Calculated properties

DFT-r2SCAN predicts that Bi₂SrF₁₁ (Ibam, No. 72) has a formation energy of -2.53 eV per atom. DFT-r2SCAN predicts that a chemically disordered alloy of Cu₂CdSi₀.₁₂₅Ge₀.₈₇₅S₄ (Pmn2₁, No. 31) has a formation energy of -0.54 eV per atom. DFT-r2SCAN gives 3R-copper(I) gallium oxide a formation energy of -1.51 eV per atom. DFT-r2SCAN predicts that a chemically disordered alloy of La₀.₅Gd₁.₅O₃ (P3̄m1, No. 164) has a formation energy of -3.68 eV per atom. DFT-r2SCAN gives a chemically disordered alloy of Ti₀.₇₅Mn₀.₂₅B₂ (P6/mmm, No. 191) a formation energy of -0.88 eV per atom. DFT-r2SCAN gives Mo3Al8 (C2/m) a formation energy of -0.37 eV per atom. r2SCAN+rVV10 predicts that neodymium tritelluride (Cmcm, No. 63) has a formation energy of -1.17 eV per atom. DFT-r2SCAN predicts that cubic perovskite lanthanum titanium trioxide has a formation energy of -3.48 eV per atom. DFT-r2SCAN gives a chemically disordered alloy of LaYBiO₂ (I4/mmm, No. 139) a formation energy of -2.93 eV per atom. DFT-r2SCAN gives a chemically disordered alloy of Ga₀.₈₇₅Cu₀.₁₂₅N (P6₃mc, No. 186) a formation energy of -0.40 eV per atom. DFT-r2SCAN gives FeSi-type rhenium monosilicide a formation energy of -0.29 eV per atom. When it is measured, the formation enthalpy is -52.7 kJ/mol (cubic, 298 K, uncertainty 20.9 kJ/mol). DFT-r2SCAN predicts that a random alloy of Zn0.75Mn0.25S (F-43m) has a formation energy of -1.00 eV per atom. r2SCAN+U predicts that zincochromite (zinc chromite) has a formation energy of -2.26 eV per atom. When it is measured, the formation enthalpy is -1554 kJ/mol (298 K). r2SCAN+rVV10 predicts that AgBaP (P6₃/mmc, No. 194) has a formation energy of -0.89 eV per atom. DFT-r2SCAN gives BiSrO₃ (C2/m, No. 12) a formation energy of -1.98 eV per atom. r2SCAN+rVV10 predicts that BiHgSb (I4mm, No. 107) has a formation energy of 0.09 eV per atom. DFT-r2SCAN predicts that GaPdMg (P6̄2m, No. 189) has a formation energy of -0.57 eV per atom. DFT-r2SCAN gives ErPO4 (I41/amd) a formation energy of -3.34 eV per atom. In experiments on ErPO4 (I41/amd), the formation enthalpy is -1985 kJ/mol (powder, 298 K, oxide-melt drop solution calorimetry). r2SCAN+U predicts that a chemically disordered alloy of Sr₂V₀.₂₆₇Fe₀.₇₃₃O₄ (I4/mmm, No. 139) has a formation energy of -2.67 eV per atom. r2SCAN+rVV10 gives BiPt2Se3 (P-3m1) a formation energy of -0.38 eV per atom. r2SCAN+rVV10 predicts that ScH2Br (R-3m) has a formation energy of -1.08 eV per atom. DFT-r2SCAN gives a chemically disordered alloy of SrTi₀.₇₅Ru₀.₂₅O₃ (Pm3̄m, No. 221) a formation energy of -3.11 eV per atom. r2SCAN+rVV10 gives RhCaSrSi (R3m, No. 160) a formation energy of -0.59 eV per atom. r2SCAN+rVV10 gives In₄As₃P (Pmm2, No. 25) a formation energy of -0.36 eV per atom. r2SCAN+U predicts that a chemically disordered alloy of LaTi₀.₅Pd₀.₅O₃ (Pnma, No. 62) has a formation energy of -3.02 eV per atom. r2SCAN+rVV10 predicts that a random alloy of Hg0.733Ru0.267S (F-43m) (remark: The cell didn't keep the structure that is given, since its atoms moved up to 1.1 Å from their sites, so its values are those of a distorted form) has a formation energy of -0.11 eV per atom. DFT-r2SCAN predicts that a chemically disordered alloy of HfRh₀.₇₃₃Co₀.₂₆₇ (Pm3̄m, No. 221) has a formation energy of -0.75 eV per atom. DFT-r2SCAN gives a chemically disordered alloy of Sc₀.₃₇₅Y₀.₆₂₅AlO₃ (Pnma, No. 62) a formation energy of -3.60 eV per atom. r2SCAN+rVV10 predicts that a random alloy of Pb0.886Ge0.114Te (Fm-3m) has a formation energy of -0.42 eV per atom. r2SCAN+rVV10 predicts that a chemically disordered alloy of Pb₀.₉₃₃Cd₀.₀₆₇S (Fm3̄m, No. 225) has a formation energy of -0.67 eV per atom. DFT-r2SCAN gives a chemically disordered alloy of TaTiAlC (P6₃/mmc, No. 194) a formation energy of -0.73 eV per atom. r2SCAN+rVV10 gives a chemically disordered alloy of MoS₀.₂₃₃Te₁.₇₆₇ (P6₃/mmc, No. 194) a formation energy of -0.37 eV per atom.